B6 Br1 K3 O10 (space group R3m, No. 160) / revPBE+D3 / lattice constant a: 10.197 Å / lattice constant c: 8.861 Å; vs observed: a = 10.115, c = 8.859 Å (single crystal)
Ba2 Gd1 In1 Se5 (space group Cmc21, No. 36) / revPBE+D3 / lattice constant a: 4.264 Å / lattice constant b: 18.590 Å / lattice constant c: 13.195 Å; vs observed: a = 4.269, b = 18.79, c = 13.269 Å (153 K, diffraction, on the paper's own axes)
Ca(OH)2 (space group P-3m1) / r2SCANh / lattice constant a: 3.579 Å / lattice constant c: 4.846 Å; vs observed: a = 3.593, c = 4.918 Å (hexagonal, powder, phase in biochar gasified at 600 C, XRD Rietveld refinement)
Co1 Zr2 (space group I4/mcm, No. 140) / PBE+D3 / lattice constant a: 6.271 Å / lattice constant c: 5.396 Å; vs observed: a = 6.367, c = 5.513 Å (CuAl2 type)
orthorhombic perovskite terbium orthoferrite / DFT (PBE) / lattice constant a: 5.672 Å / lattice constant b: 7.653 Å / lattice constant c: 5.306 Å; vs observed: a = 5.602, b = 7.635, c = 5.326 Å (diffraction, on the paper's own axes)
B2 YMg / DFT (PBE) / lattice constant a: 3.803 Å; vs observed: a = 3.796 Å (experiment quoted from Pearson's Handbook)
Ni3Sn4 (space group C2/m) / r2SCAN+rVV10 / lattice constant a: 12.130 Å / lattice constant b: 4.041 Å / lattice constant c: 5.182 Å / cell angle β: 105.19 degrees; vs observed: a = 12.214, b = 4.06, c = 5.219 Å (diffraction, on the paper's own axes)
Bi2MoO6 (space group P21/c) / r2SCAN+rVV10 / lattice constant a: 17.162 Å / lattice constant b: 22.404 Å / lattice constant c: 5.554 Å / cell angle β: 90.45 degrees